Q: What does PBEsol give for CuSnSbSe$_{3}$ (001) (space group P2$_{1}$/m) (d$_{slab}$ = 8.7 Å)?
A: The calculated band gap E$_{g}$ is 0.48 eV.

Q: What does M08-SO give for GaIn$_{3}$Sb$_{3}$As (space group Pm) (remark: doubtful: the k-mesh, or the interpolation on it, may be too coarse)?
A: The calculated band gap E$_{g}$ is 0.76 eV.

Task: estimate the r2SCAN result for the (101) surface of Ca3Ag2Zn (space group P4/mmm) (10.3 Å film).
Answer: calculated band gap E$_{g}$ 0.00 eV

Q: What does HSE06 give for the (11-20) surface of MgHfAs2 (space group R-3m) (5.7 Å film)?
A: The calculated band gap E$_{g}$ is 0.00 eV.

Q: What does HSE06@PBE give for a two-dimensional structure of CdCl2-type CdBr$_{2}$ (1L)?
A: The calculated band gap E$_{g}$ is 4.42 eV.
When bulk CdBr2 (R-3m) is measured, the optical gap is 4.96 eV (lowest exciton absorption band).

Q: What does HSE12s give for tetragonal Ni2Sb2Sm (space group P4/nmm, no. 129) (remark: not the ground state)?
A: The calculated band gap E$_{g}$ is 0.00 eV.

Q: What does MS-B86bl give for SrCa$_{2}$Au$_{3}$ (101) (space group P4/mmm) (d$_{slab}$ = 3.4 Å)?
A: The calculated band gap E$_{g}$ is 0.00 eV.

Task: estimate the r2SCAN+SOC result for Y$_{3}$Cu (110) (space group P4/mmm) (d$_{slab}$ = 9.8 Å).
Answer: calculated band gap E$_{g}$ 0.00 eV

Q: What does HSE06+D3 give for a sheet of Sn2GeS2Se4 (space group C2/m) (1 layer) (remark: doubtful: differences from other cells or methods may come from unequal k-meshes, smearings or other settings)?
A: The calculated band gap E$_{g}$ is 1.27 eV.

Q: What does N12-SX give for RbGaP (010) (space group C2/m) (d$_{slab}$ = 4.0 Å)?
A: The calculated band gap E$_{g}$ is 1.07 eV.

Q: What does HSE06 give for In$_{4}$Al$_{2}$N$_{3}$AsP$_{2}$ (space group R3)?
A: The calculated band gap E$_{g}$ is 0.00 eV.

Task: estimate the HSE06 result for Pt$_{8}$Ni (001) (space group I4/mmm) (d$_{slab}$ = 7.7 Å).
Answer: calculated band gap E$_{g}$ 0.00 eV